formula & symmetry & functional & result & experiment \\
\hline
Mg$_{10}$Si$_{3}$O$_{14}$(OH)$_{4}$ & Pnn2 & rev-vdW-DF2 & elastic constant C33 270 GPa; elastic constant C44 86.1 GPa; elastic constant C66 85.3 GPa & - \\
spherocobaltite (CoCO$_{3}$) & - & RPBE & volume 10.0 Å³/atom & volume 9.39 Å³/atom (diffraction) \\